crystal & symmetry & case & functional & remark & magnetization M [μB per atom] & observed \\
\hline
IrCo2Al3 & P4/mmm & - & r2SCAN & - & 0.11 & - \\
Co2FeSi & Fm-3m & -3.6% uniaxial strain along [001] & LDA & - & 1.14 & unstrained Co2FeSi (L2_1, Fm-3m): saturation moment per atom = 1.5 μB (ordered bulk samples) \\
InNiF6 & R-3 & +3% uniaxial strain along [0001] & N12 & - & 0.12 & - \\
Mn2AlB2 MAB phase & Cmmm & (001)-plane biaxial strain: +3% & PBEsol+SOC & - & 0.21 & - \\
monoclinic Na2LiCe3S6 & C2/m & - & HSE03 & - & 0.25 & - \\
ScMnPt2 & I4/mmm & - & LDA & - & 1.05 & - \\
FrOsF6 & R-3m & - & MS-B86bl & - & 0.38 & - \\
rutile MoO2 & P42/mnm & - & LDA+U & - & 0.47 & - \\
rhombohedral CdMn2TiO6 & R3 & in the unit cell of CdMn2SnO6 & HSE06 & - & 0.80 & - \\
WV2S5Te & Cm & on the lattice of WMo2S5Te & r2SCAN & - & 0.18 & - \\
trigonal InGeCrF6 & P3 & uniaxially strained by +0.75% along [11-20] & rVV10 & - & 0.33 & - \\
cubic Ru3Si & Fm-3m & - & AM05 & - & 0.37 & - \\
MnSnBr6 & R-3 & - & PBEsol & - & 0.00 & - \\
FeB & Cmcm & - & BEEF-vdW & - & 0.77 & FeB (beta-FeB type, Pnma): saturation moment per atom = 0.55 μB (4 K, magnetometry) \\
monoclinic MgMn5SSe5 & Cm & - & PBEsol+SOC & not the ground state & 2.00 & - \\
tetragonal VCo3Al2 & P4/mmm & in the unit cell of ZrCo3Al2 & PBEsol & - & 0.36 & - \\